Computed values

## potassium bromide (KBr) [Pm-3m, cubic], fixed TlBr cell
GGA-PBE results
mean nearest-neighbour (NN) spacing: 3.503 angstrom
mean distance between the potassium site and the 8 closest atoms: 3.503 angstrom

## CFeO2Sr [P4/mmm, tetragonal], -1.2% (100) biaxial strain
GGA-PBEsol results
DOS within ~0.2 eV of E_F: 0.361 states/eV per atom
spin polarisation in the vicinity of the Fermi level: -4.13 %
largest local spin magnetic moment μ_spin: 1.931 μ_B
ΔE vs. the undeformed cell: 3.787 meV atom⁻¹
⟨σ_∥⟩ (tension positive): -3.966 GPa

## Al2As3Ga [Imm2, orthorhombic]
GGA-PBEsol results
static dielectric constant κ: 12.7

## AgCu2Sn [Amm2, orthorhombic], -1% (100) biaxial strain
GGA-PBEsol results
volume per atom: 15.3 Å³/atom

## 19H-carborundum [P3m1, trigonal]
non-SCC DFTB (tight binding) results
volume per atom: 10.5 Å³/atom
experiment: volume = 10.34 Å³/atom (diffraction)

## YScGa2O6 [P-3m1], -3% biaxial strain in the (10-10) plane
CHGNet 0.3.0 (machine-learned potential) results
ΔE vs. the undeformed cell: 14.60 meV atom⁻¹
⟨σ_∥⟩ (tension positive): -6.587 GPa

## FeHfO3 [R-3, rhombohedral]
GGA-PBE results
volume per atom: 11.9 Å³/atom

## Ga2InP3 [P3m1, trigonal], -1.2% (11-20) biaxial strain
GGA-PBE results
ΔE vs. the undeformed cell: 3.127 meV atom⁻¹
⟨σ_∥⟩ (tension positive): -1.860 GPa

## InBN2 [P-62m]
PBE0@PBE results
calculated smallest direct gap: 3.039 eV

## Ta2AsP [Imm2]
PET-OMat-S (machine-learned potential) results
remark: without LO-TO splitting
top zone-centre optical mode: 377 cm⁻¹

## rock-salt SrO [Fm-3m]
PBE+D4 results
volume per atom: 17.6 Å³/atom
experiment: volume = 14.99 Å³/atom (diffraction)

## GeN4Si2 [P21/m, monoclinic], +0.8% (001) biaxial strain
PET-MAD-S 1.6 (machine-learned potential) results
ΔE vs. the undeformed cell: 1.882 meV atom⁻¹
⟨σ_∥⟩ (tension positive): 3.298 GPa

## Ca2HfO6Sn [P4/mmm, tetragonal]
GGA-PBEsol results
remark: without LO-TO splitting
top zone-centre optical mode: 832 cm⁻¹

## CsCl-type RuSi [Pm-3m], +3% biaxial strain in the (110) plane
vdW-DF-C09 results
remark: doubtful
DOS within ~0.2 eV of E_F: 0.127 states/eV per atom

## L10 NiFe [P4/mmm], -1.5% biaxial strain in the (001) plane
GGA-PBEsol results
magnetic moment: 1.56 μB/atom
experiment: unstrained Fe0.5Ni0.5 (alloy, Fm-3m): saturation moment per atom = 1.65 μB (magnetisation)

## gallium monoselenide (GaSe), 2D sheet, uniaxial strain ε_xx = -1%, x ∥ shortest lattice vector
PET-MAD-S 1.6 (machine-learned potential) results
lowest zone-centre optic mode frequency (negative when imaginary): 54.04 cm⁻¹